Computed values

[DFT (PBEsol)] zinc aluminum telluride (Fd-3m, #227): V/N = 27 Å³/atom
[HSE06 hybrid DFT] HfTiPd6Zn4 (I4/mmm): electronic DOS in a window of about ±0.4 eV centered on the Fermi energy = 0.416 states/eV per atom, highest zone-center phonon frequency of the computed cell = 247.1 1/cm
[PET-OMAD-S (machine-learned potential)] Zr-Au-Mg compound ZrAuMg₄ (P6/mmm, #191): ΔE_f = -0.1 eV per atom
[DFT-LDA] germanium disulfide (P4₂/mnm, #136): V/N = 19 Å³/atom; vs experimental value: GeS2 (I-42d): volume = 22.88 Å³/atom (diffraction)
[rSCAN] As1 B2 Ga4 N4 P1 (Cm, #8) (remark: doubtful: it includes the strain energy of another functional's geometry): ΔE_f = -0.5 eV per atom
[r2SCAN meta-GGA] ordered InP₀.₈Sb₀.₂ (Imm2, #44), (100) plane strained biaxially by -3.6%: d_max from In to its first coordination shell = 2.745 Å, strain along the (100) plane normal = 2.787 %
[TASK] Ca1 N1 Nb1 O2 (P4mm, #99) (remark: doubtful): effective mass of electrons = 0.69 m_0
[r2SCAN meta-GGA] ordered Rb₀.₇₅K₀.₂₅I (Cmmm, #65), (001) plane strained biaxially by -2%: lowest zone-center optical phonon frequency (negative if imaginary) = 22.33 1/cm, direction-averaged optical dielectric constant = 2.697, n_∞ (orientational average) = 1.642